{"compound": "AlB2-type chromium diboride", "method": "DFT (PBEsol)", "density of states within about 0.4 eV of the Fermi energy [states/eV per atom]": 0.750, "spin polarization around the Fermi energy [%]": 43.52, "largest local magnetic moment (spin contribution) [μB]": 0.551, "measured": "ordered moment = 0.5 μB (hexagonal C32 (AlB2-type), single crystal, for Cr, neutron scattering)"}
{"compound": "SrRh2SiAs", "space_group": "I4mm", "system": "neutral Si vacancy, 25-atom cell", "method": "DFT (PBEsol)", "density of states within about 0.4 eV of the Fermi energy [states/eV per atom]": 0.456}
{"compound": "Cu3GaHf2", "space_group": "#69", "method": "DFT-LDA", "density of states within about 0.4 eV of the Fermi energy [states/eV per atom]": 0.701}
{"compound": "IrLa6O14Rh", "space_group": "#12", "method": "N12", "density of states within about 0.4 eV of the Fermi energy [states/eV per atom]": 0.601, "spin polarization around the Fermi energy [%]": -2.92, "largest local magnetic moment (spin contribution) [μB]": 0.085}
{"compound": "1T-niobium disulfide", "system": "Ge substitutional on Nb, 1-in-9 replacement", "method": "HISS", "density of states within about 0.4 eV of the Fermi energy [states/eV per atom]": 0.353}
{"compound": "ZrTiGe", "space_group": "I4/mmm", "method": "DFT (PBEsol)", "density of states within about 0.4 eV of the Fermi energy [states/eV per atom]": 0.914}
{"compound": "AgAl7", "space_group": "#225", "system": "Pd substitutional on Ag, 1-in-4 replacement", "method": "mBEEF", "density of states within about 0.4 eV of the Fermi energy [states/eV per atom]": 0.334}
{"compound": "Zr2Pd4ZnAl", "space_group": "P-3m1", "system": "neutral Al vacancy, 72-atom cell", "method": "r2SCAN meta-GGA", "density of states within about 0.4 eV of the Fermi energy [states/eV per atom]": 0.549}